DFT results

AcSr2NaSe4 in P2/m by MACE-MPA-0 (machine-learned potential) => cell volume per atom 31.0 Å³ per atom
SnAl2MgO6 in P-3m1 by SOGGA11 (remark: doubtful) => mean electronic dielectric constant ε∞ 3.365, static refractive index n(0) averaged over directions 1.834
Cu8Ag in I4/mmm, biaxially strained by +2.4% in the (001) plane by EAM (force field) (remark: without LO-TO splitting) => ω_max(Γ) 255 cm^-1
MoSnS2Se2 in P-6m2 by rVV10 => formation energy -0.37 eV atom⁻¹
antiperovskite Ca3SnO in Pm-3m, +0.75% biaxial strain in the (110) plane by DFT (r2SCAN) => cell volume per atom 22.6 Å³ per atom; vs experiment: unstrained Ca3SnO (Pm-3m): volume = 22.59 Å³/atom (diffraction)
LaTiNi2Ge2 in P-3m1 by DFT (PBEsol) => calculated bandgap 0.00 eV
CoAsS4 in C2/m by DFT (LDA) (remark: doubtful: it includes the strain energy of another functional's geometry) => formation energy -0.39 eV atom⁻¹
InYFr2I6 in Fm-3m by DD-RSH-CAM => calculated minimum direct band gap 3.958 eV
Cr4Ga in I4/m by MACE-MPA-0 (machine-learned potential) => cell volume per atom 12.4 Å³ per atom
In3NaP2Te2 in P-4m2 by PET-MAD-S 1.6 (machine-learned potential) (remark: doubtful: the cell is unstable against strain in DFT) => C44 4.34 GPa, Poisson's ratio (Hill) 0.380
Hf2VS3Se3 in P3m1, on the lattice of Hf2SnS3Se3 by rVV10 => softest optical mode frequency at q = 0 (negative if unstable) -178.1 cm^-1
TaRh4Al5 in P4/mmm by DFT (PBEsol) => formation energy -0.91 eV atom⁻¹
full-Heusler AuBa2Sb by DFT (r2SCAN) => softest optical mode frequency at q = 0 (negative if unstable) 40.16 cm^-1
Ag3CaSr2 in P4/mmm by hybrid DFT (HSE06) (remark: doubtful: it includes the strain energy of another functional's geometry) => formation energy -0.23 eV atom⁻¹
ordered Cd0.75Zn0.25Te in I-42m by MACE-MPA-0 (machine-learned potential) (remark: without LO-TO splitting) => ω_max(Γ) 156 cm^-1
ZnSrBaP2 in Cmc2_1 by hybrid DFT (HSE06) => formation energy -1.06 eV atom⁻¹